Benchmark for Cs2CaAg2(SCN)6·2H2O (P21/c)

Volume
- lab: 20.02 Å³/atom (293 K, diffraction)
- calculated, r²SCAN+rVV10: 19.13 Å³/atom